First-principles data

According to DFT (PBE), YTiO$_{2}$S (space group P4/mmm, tetragonal) has a lowest optical phonon at the zone centre (negative if imaginary) of -164.6 cm⁻¹.

According to DFT-LDA, beta′-CdAg has a density of states within about 0.2 eV of the Fermi level of 0.242 states/eV per atom.

Experimentally, Ge (Fd-3m) has a volume of 22.63 Å³/atom (diffraction). At the Tersoff (force field) level, R8 germanium (remark: doubtful: this method may have relaxed the cell to another structure than the given one) shows a volume of 21.0 Å³/atom.

According to PBE+D3(BJ), GaAlAsSb (space group Cm, monoclinic) (remark: doubtful: it includes the strain energy of another functional's geometry) has a formation energy of -0.18 eV/atom.